Task: estimate the r²SCAN result for Zr₄GaN₂ in P6₃/mmc, no. 194 (remark: the magnetic order is undecided).
Answer: net magnetic moment 0.1 μB per atom

Task: estimate the r²SCAN result for a ScRhSi₂(110) slab in Pnma, no. 62.
Answer: surface energy 1.8 J/m²

Q: What does r²SCAN give for Sr₇AgRu₈F₄₈ in P-1, no. 2 (remark: the magnetic order is undecided)?
A: The largest atomic moment is 1.27 μB, the magnetisation is 0.24 T and the lead of parallel spins over the best other order is 1 meV per magnetic atom.

Task: estimate the r2SCAN+rVV10 result for Cs₈Au₈CrI₁₅Br₈ in P1, no. 1.
Answer: density 5.69 g/cm³, energy above competing phases 91 meV/atom, cohesive energy 2.73 eV/atom and states at Fermi level 0.16 per eV per atom

Task: estimate the PBEsol result for Ta₃B₂ in P4/mbm, no. 127.
Answer: bulk modulus 277 GPa

Q: What does r²SCAN give for MnGe in P6/mmm?
A: The formation energy is -0.1 eV per atom.

Task: estimate the r2SCAN+rVV10 result for SrCoOS in P63mc.
Answer: density 4.43 g/cm³, energy above competing phases 23 meV/atom and cohesive energy 5.06 eV/atom

Q: What does r²SCAN give for Ni₇Sn in P-6m2, no. 187?
A: The energy of the cheapest swap of two unlike atoms is -0.32 eV.

Task: estimate the r²SCAN result for AuSb2 in Pa-3.
Answer: volume 25 Å³ per atom
Measurements on AuSb2 (Pa-3) find a volume of 24.60 Å³/atom (diffraction).

Task: estimate the HSE06 result for Cs₃In₂I₇ in C2/m, no. 12.
Answer: calculated band gap 2.4 eV

Q: What does r²SCAN give for Gd₂Co₂Al in Immm, no. 71?
A: The largest atomic moment is 7.27 μB, the magnetisation is 1.58 T and the size of the spin polarisation at Fermi level is 31 %.

Task: estimate the r2SCAN+U with independent particles and HSE06's gap, at 589 nm result for Mg₃NiO₄ in Pm-3m, no. 221 (gap: HSE06, wavelength: 589, thickness: 500).
Answer: refractive index at 589 nm, if that lies below the direct gap 1.85 and birefringence at 589 nm, if that lies below the direct gap 0.000

Q: What does PBEsol give for Hf₄CoAg in P4/mmm, no. 123?
A: The bulk modulus is 135 GPa.

Q: What does r²SCAN give for SmTh₃N₄ in Pm-3m, no. 221?
A: The shear modulus is 94 GPa and the Young's modulus is 241 GPa.

Task: estimate the RPBE result for the (30-31) surface of LaGaBi2 in P6/mmm (remark: on (30−31), next to La).
Answer: energy of CO2's fragments side by side in RPBE -1.02 eV

Task: estimate the r²SCAN result for Rh₃Pt in I4/mmm, no. 139.
Answer: bulk modulus 281 GPa

Task: estimate the r²SCAN result for LiSr₂NiN₂ in P4₂/mnm, no. 136.
Answer: bulk modulus 70 GPa

Task: estimate the r2SCAN+rVV10 result for Sᵢ in Ag₂BeSnTe₄ in I-42m, no. 121.
Answer: binding energy of one added S atom -0.46 eV, volume that one added S atom takes up 22.3 Å³ and change of the cell's net moment with one S atom added 0.00 μB

Q: What does r²SCAN give for MgIrSn in Pnma, no. 62?
A: The volume is 21 Å³ per atom.

Q: What does r²SCAN give for Na₃Ca₂BiO₆ in Fddd, no. 70?
A: The net magnetic moment is 0.0 μB per atom.

Task: estimate the r2SCAN+rVV10 result for 1:2 ordered perovskite Ba₃CaNb₂O₉.
Answer: volume 15 Å³ per atom

Q: What does r²SCAN give for KBiW2O8 in C2/c?
A: The volume is 14 Å³ per atom.

Task: estimate the r²SCAN result for CaNi₄Sb₂ in I4/mcm, no. 140.
Answer: density 7.60 g/cm³, energy above competing phases 15 meV/atom, cohesive energy 4.06 eV/atom and states at Fermi level 0.57 per eV per atom

Q: What does vdW-DF3-opt2 give for LiBiO₂ in P4/nmm, no. 129?
A: The density is 7.39 g/cm³ and the energy above competing phases is 40 meV/atom.